Calculated properties

In experiments on SnTiO3 (R-3), the band gap is 1.82 eV (powder, diffuse reflectance). According to rVV10, SnTiO<sub>3</sub> (space group No. 2) (remark: doubtful: it relaxed to a cell whose proportions differ from the given one's by over 8%) has a calculated largest eigenvalue gap in the neighborhood of the Fermi level of 1.298 eV and a calculated energy separation between the highest filled and lowest empty states of 1.298 eV. According to r²SCAN+rVV10, ScZn2BiO6 (space group R3) has a calculated largest eigenvalue gap in the neighborhood of the Fermi level of 2.475 eV and a calculated energy separation between the highest filled and lowest empty states of 1.788 eV.